LDA gives Pt2InAs [Pmn21] (remark: without LO-TO splitting) a highest phonon wavenumber at q = 0 (without LO–TO splitting) of 246 1/cm.
Experiment gives BN (cubic, F-43m) an electron affinity of -0.3 eV. PBEsol gives wurtzite BN(11-20) (d_slab = 5.1 Å) a CBM depth below vacuum of 2.78 eV.
r²SCAN predicts that an antimony dopant on a selenium site in a sheet of PtSe2 (x_Sb = 12.5%) (remark: doubtful) has a WF of 5.79 eV.
As measured, MoSe1.5Te0.5 (alloy, P63/mmc) has an optical gap of 1.42 eV (1 layer, photoluminescence peak). r2SCAN+rVV10 predicts that a neutral selenium-on-tellurium antisite in ordered MoSe1.5Te0.5 [P3m1] (24 atoms/cell) has a calculated largest energy gap near the Fermi level of 0.831 eV and a calculated occupied-unoccupied gap of 0.831 eV.
LDA gives ordered Al0.5Ga0.5As0.5Sb0.5 [Pm] a cell volume per atom of 25.1 Å³/atom.
optB86b-vdW predicts that a lead dopant on an antimony site in cuprostibite (Cu2Sb) (x_Pb = 25%) has a density of states N(E) averaged over approximately EF ± 0.4 eV of 0.309 states/eV per atom.
HSEsol gives an indium dopant on a calcium site in fluorite CaF2 (1 of 8 replaced) (remark: doubtful) a net μ_spin per cell of 1 μ_B and a largest atomic spin magnetic moment of 0.278 μ_B.
PBE gives MgSnPbBr6 [P312] a direction-averaged hole mass mh (harmonic mean) of 0.540 m₀.
r²SCAN gives a neutral C interstitial in Li [Fm-3m] (36-atom cell) a density of states N(E) averaged over approximately EF ± 0.4 eV of 0.427 states/eV per atom.
When AlP (F-43m) is measured, the band gap is 2.45 eV (300 K, indirect absorption edge). HSE06@PBE gives wurtzite AlP a calculated bandgap of 2.68 eV.
PBE gives the (11-20) surface of CoCuSi4 [R-3m] (3.8 Å film) a density of states N(E) averaged over approximately EF ± 0.2 eV of 0.355 states/eV per atom.
BLYP predicts that C40 CrSi2(0001) (d_slab = 6.4 Å) (remark: doubtful: it includes the strain energy of another functional's geometry) has a surface energy γ of 1.18 J/m^2.
PBE0@PBE gives Li3GaAl2O6(100) [C2/m] (d_slab = 8.7 Å) a valence band maximum below the vacuum level of 6.76 eV.
PBEsol gives a neutral germanium-on-silicon antisite (site 6 of 6) in Ge4Si3 [Cm] (Ge-rich limit, 42-atom supercell) a defect formation enthalpy ΔHf of 0.01 eV.
r²SCAN predicts that the (100) surface of PdZnAl4 [I422] (12.4 Å film) (remark: doubtful) has a density of states N(E) averaged over approximately EF ± 0.2 eV of 0.366 states/eV per atom.
In the lab, bulk CdZnSe2 (alloy, F-43m) shows a band gap of 2.1 eV (experimental value quoted from Adachi's 2009 compilation). HSE06 gives the (010) surface of CdZnSe2 [Cm] (10.3 Å film) a calculated direct gap Eg,dir of 2.618 eV.
PET-OMat-S (machine-learned potential) gives a neutral tin-on-germanium antisite (next to 1 S and 5 Se) in ordered Sn0.5Ge0.5S0.5Se1.5 [Pm] (24-atom host supercell, chemical potentials taken from the elemental phases) (remark: doubtful: it includes the strain energy of another functional's geometry) a defect formation enthalpy ΔHf of -0.46 eV.
PBE predicts that ordered InP0.6Sb0.4 [R3m] (remark: doubtful: it includes the strain energy of another functional's geometry) has a formation enthalpy of -0.12 eV per atom.
r²SCAN predicts that SnSSe [Imma] has a formation enthalpy of -0.45 eV per atom.
LDA gives ordered Sn0.25Ge0.75(10-10) [P-3m1] (10.8 Å film with H-terminated surfaces) (remark: doubtful: it includes the strain energy of another functional's geometry) a surface energy referenced to the bulk and molecular H2 of 0.163 J/m^2.
PET-MAD-S 1.6 (machine-learned potential) gives Si5C7 [P1] a GH of 148.1 GPa, an E_Hill of 356.4 GPa, a highest Gamma-point phonon wavenumber of the calculated cell of 1037 1/cm, an enthalpy of mixing ΔH_mix with respect to pure P43212 silicon and P43212 carbon of 126.4 meV/atom, a νH of 0.203 and a polycrystalline longitudinal sound velocity of 10.91 km s⁻¹.
In the lab, Sn (Fd-3m) shows a = 6.49 Å (α (grey, cubic)) and a density of 5.769 g/cm³ (gray, cubic, 298 K). PBE predicts that alpha-Sn [Fd-3m] has an a-axis lattice constant of 6.655 Å, a ρ of 5.351 g/cm3, an average nearest-neighbor distance ⟨dNN⟩ of 2.882 Å and a mean nearest-neighbour (NN) distance of tin for a coordination number of 4 of 2.882 Å.
PBE+D3(BJ) gives an atomically thin sheet of ordered In0.5Ga0.5Se [P-3m1] (layer count 1) a calculated bandgap of 1.65 eV.
PBEsol gives a neutral vacancy on the aluminum sublattice (site 1 of 2) in ordered Sc0.625Al0.375N [Cmm2] (32 atoms/cell) an average displacement of first-nearest-neighbor atoms away from the defect site of 0.152 Å and a largest displacement of a host atom of 0.178 Å.